DFT results

* MgO₂ (magnesium dioxide) (space group #140): r²SCAN+rVV10 formation energy per atom -1.7 eV/atom [expt.: MgO2 (Pa-3): formation enthalpy -148.9 kcal/mol (298 K)]
* B2 YMg (space group #221): DFT (r2SCAN) average volume per atom 28 Å³/atom [expt.: volume 27.65 Å³/atom (diffraction)]
* lutetium hafnium tantalum oxide (LuHf₂TaO₈) (space group #1): G₀W₀@r²SCAN lowest direct r2SCAN+G0W0 bandgap 5.72 eV, offset of the smallest direct gap above the band gap in G0W0 starting from r2SCAN 0.10 eV
* H₅P₃O₁₀ (space group #1): r²SCAN+rVV10 average volume per atom 10 Å³/atom
* cotunnite (PbCl2) (space group Pnma): G0W0 with spin-orbit coupling computed VBM–CBM gap 5.0 eV [expt.: band gap 4.86 eV (orthorhombic, 5 K, from n=1 and n=2 excitons, assumed hydrogenic, exciton series)]
* yttrium bismuth selenide (Y₃BiSe₆) (space group #11): r²SCAN+D4 formation energy per atom -1.7 eV/atom
* NaYVO4 (space group P-421m): hybrid DFT (HSE06) computed minimum direct energy gap 3.32 eV, density ρ 4.47 g cm⁻³
* KLiWO₄ (potassium lithium tungstate) (space group #173): hybrid DFT (HSE06) computed VBM–CBM gap 6.2 eV
* cesium tin selenide (Cs₂Sn₄Se₉) (space group #5): r²SCAN+rVV10 magnetic moment 0.0 μB/atom
* Ba(O2)3 (space group C2/c): DFT (r2SCAN) computed minimum direct energy gap 0.51 eV
* barium lead tungsten oxide (Ba₂PbWO₆) (space group #14): DFT (r2SCAN) modulus of rigidity (G) 33.5 GPa, modulus of elasticity in tension 91 GPa
* SiCCl₃F₃ (space group #12): r²SCAN+D4 magnetic moment 0.0 μB/atom
* molybdenum phosphide (Mo₉P) (space group #63): DFT-PBE magnetic moment 0.0 μB/atom
* sulvanite-type copper niobium sulfide: DFT (r2SCAN) reaction energy for loss of solid sulfur 0.85 eV per S atom, relative mass loss Δm/m0 for the first S removal step 15.6 %
* CsLa2I5 (space group C2/m): r²SCAN+rVV10 average volume per atom 42 Å³/atom
* lead iron fluoride (PbFe₂F₆) (space group #15): PBE+U (remark: the magnetic order is undecided) magnetic moment 0.0 μB/atom
* YAlO3 (space group Pmc21): DFT (r2SCAN) density ρ 5.39 g cm⁻³, cohesion energy 6.81 eV/atom [expt.: YAlO3 (perovskite, Pnma): density 5.35 g/cm³ (from unit-cell volume)]
* yttrium nickel silicide (Y₆Ni₁₆Si₇) (space group #225): DFT (r2SCAN) density ρ 6.94 g cm⁻³, energy relative to competing phases 29 meV/atom, cohesion energy 5.21 eV/atom, density of states at the Fermi level 0.69 per eV per atom
* SrFeON (space group #24): DFT (r2SCAN) magnetic moment 0.0 μB/atom
* potassium sodium molybdenum fluoride (K₂NaMoF₆) (space group #225): DFT-PBE computed minimum direct energy gap 2.20 eV
* intermetallic IrAu₃Zn₄ (space group #229): DFT (r2SCAN) density ρ 14.45 g cm⁻³, energy relative to competing phases 29 meV/atom, cohesion energy 3.11 eV/atom, density of states at the Fermi level 0.45 per eV per atom
* lithium titanium fluoride (LiTiF₃) (space group #221): DFT (r2SCAN) computed VBM–CBM gap 1.3 eV
* KFeBr4 (space group Pnma): r²SCAN+rVV10 computed minimum direct energy gap 1.68 eV
* LaTiO3Cl (space group C2/m): r²SCANh formation energy per atom -3.4 eV/atom